First-principles data

According to PBEsol, a neutral Hf monovacancy in ordered Hf0.25Zr0.5Ti0.25N in C2/m, #12 (32-atom simulation cell, with respect to the elemental phases) has a formation energy of 3.29 eV.
At the PBEsol level, ordered Mg0.4Cd0.2Zn0.4Te(100) in I-4m2, #119 (d_slab = 8.9 Å) shows an ionization energy of 5.41 eV.
According to HSE06, a (001) film of Sc2GaSn3 (about 8 Å thick (on the ordered crystal's own axes), with Zn for the outermost Sn) (remark: doubtful) has a density of states within about 0.2 eV of the Fermi level of 0.709 states/eV per atom.
At the optB88-vdW level, CuMgP(110) in F-43m, #216 (d_slab = 6.1 Å) shows an electron affinity of 3.78 eV.
At the vdW-DF3-opt1 level, the (100) surface of Zr2CoNi in P21/m (9.8 Å film) shows a calculated band gap of 0.00 eV.
According to PET-OMat-S (machine-learned potential), an As-for-Ge substitution in ordered Sn0.4Ge0.2Si0.4 in P-1, #2 (1 of 6 replaced) has a substitution energy of 0.17 eV.
At the PET-OMAD-S (machine-learned potential) level, Sn2Zr4CN in P-3m1, #164 shows a bulk modulus of 130 GPa.
According to r2SCAN, AuRbC2(110) in P4/mmm, #123 (d_slab = 6.3 Å) has an electron affinity of 2.29 eV.
At the HSE06 level, a Bi-for-Pt substitution in orthorhombic PtSi in Pnma, #62 (1 of 16 replaced) shows a substitution energy of 5.77 eV.
At the optPBE-vdW level, Ag substituting for V in ScVO4 in C2/c (1 in 4) shows a substitution energy of 11.30 eV.
According to TM, WN2 in Fm-3m has a volume of 9.9 Å³/atom. Measurements on WN2 (R-3m) find a volume of 13.18 Å³/atom (diffraction).
According to HSE06, Na3Sr3P2Sb in P-62m has a formation energy of -0.88 eV/atom.
According to HSE06, a neutral Sn monovacancy in SnRhIrHf in I-4m2, #119 (supercell of 32 atoms) (remark: doubtful) has a density of states within about 0.4 eV of the Fermi level of 0.258 states/eV per atom.
At the r2SCAN+D3(BJ) level, a freestanding sheet of GeAs2 in Pbam, #55 (2 monolayers) shows a mean distance to the nearest neighbour of 2.444 Å, a height between the outermost atoms of 13.54 Å and a mean spacing of the layers of 7.440 Å.
According to MACE-MPA-0+D3(BJ) (machine-learned potential), a vanadium-for-Al substitution in AlAgTe2 in I-42d, #122 (1 of 8 replaced) has a substitution energy of 1.33 eV.
At the PBEsol+DMFT level, CoZrSi(001) in Pnma, #62 (d_slab = 14.1 Å) shows a largest lasting moment of a d shell in the paramagnet of 0.282 μB, a largest instantaneous moment of a d shell of 1.419 μB and a mass enhancement of the quasiparticles of 1.239.